* InGa2N3 [Cmc21], (100) surface, 5.0 Å film: TPSS calculated band gap 1.27 eV
* Ru3NiPt2Al6 [Cmmm], (010) surface, 19.2 Å film: PBEsol (remark: doubtful) density of electronic states g(E) within roughly 0.2 eV on either side of the Fermi level 0.367 states/eV per atom
* ordered Sn₀.₂₅Ge₀.₃₇₅Si₀.₃₇₅ [P1], Al-on-Sn substitution (next to 3 Si and 1 Sn), 1 out of 8: PBE calculated gap between the highest occupied and lowest unoccupied levels 0.000 eV
* Hf₃ZrS₅Se₃ [Pm], sheet, 2L: r2SCAN+D3(BJ) harmonic average of the effective mass of holes over crystal directions 0.227 m_e
* Al₄TeSSe₂ [P3m1]: LDA+SOC highest Gamma-point phonon wavenumber of the calculated cell 456.6 1/cm, ΔE_mix vs. P6̄m2 Al₂TeSe and P6̄m2 Al₂SSe 21.24 meV atom⁻¹
* AuSb₂ [Pa3̄], Bi-on-Sb substitution, 1 out of 16: PBE a 6.796 angstrom, doped-site bond distance d_avg, averaged over the 4 nearest neighbours 2.922 angstrom, per-atom volume change ΔV/V0 0.708 %
* graphite (C) [P6₃/mmc], sheet, 2L: rev-vdW-DF2 (remark: doubtful) workfunction 4.44 eV [expt.: C (graphene, P63/mmc): work function = 4.5 eV (monolayer, UPS)]
* GeAsSe [Pnna], sheet, 2 layers: PBE+D3(BJ) CBM depth below vacuum 3.93 eV
* In₂CTe [R3m], (112̄0)-oriented surface, 5.9 Å thick: LDA calculated direct band gap 0.374 eV
* Ag4Al [R-3m], (10-11) surface, 10.0 Å film: r²SCAN surface formation energy 0.96 J/m²
* Al₃P₂As [Pmn2₁], (100)-oriented surface, 7.9 Å thick: PBE ionization potential (IP) 5.63 eV
* BaPd₂SbBi [Pmm2], (010)-oriented surface, 17.1 Å thick: PBE workfunction 3.73 eV
* Ba₂ZrSnO₆ [Fm3̄m]: r²SCAN (remark: doubtful) harmonic average of the effective mass of holes over crystal directions 1.229 m_e
* trigonal Te, (0001)-oriented surface, 4.0 Å thick: LDA surface formation energy 0.70 J/m²
* LiBiTi₂O₆ [R3]: PBEsol formation energy from the elements -2.52 eV atom⁻¹
* InGaO3 [R3c]: PBE0@PBE calculated band gap 3.72 eV [expt.: InGaO3 (β-Ga2O3 type, C2/m): band gap = 3.3 eV (approximate)]
* MgF₂, (100) film, ca. 9 Å thick, outermost fluorine exchanged for chlorine: PBE ionization potential (IP) 7.24 eV
* TiSiO₄ [Pmn2₁], (100)-oriented surface, 7.0 Å thick: PBE ionization potential (IP) 5.97 eV
* AlB₂N₃, sheet: PBEsol calculated band gap 3.90 eV
* zinc blende CdS [F4̄3m], (110)-oriented surface, 16.7 Å thick: PBE ionization potential (IP) 5.99 eV [expt.: CdS (phase not stated): ionisation energy = 6.7 eV (single crystal, (110) face, 1x1 surface)]
* Hf₂ZrTiO₈ [Pm], neutral vacancy on the O sublattice (next to 1 Ti), vs. pure elements, 24 atoms/cell: PBEsol ΔEf 5.70 eV
* TaC, (001) film, about 13 Å thick, with Mo for the outermost Ta: PBE calculated band gap 0.00 eV
* FeTi₂S₄ [C2/m], (001)-oriented surface, 10.1 Å thick: AM05 (remark: doubtful) workfunction 4.86 eV
* MgCdO2 [P4/mmm], (110) surface, 4.6 Å film: PBE surface formation energy 0.54 J/m²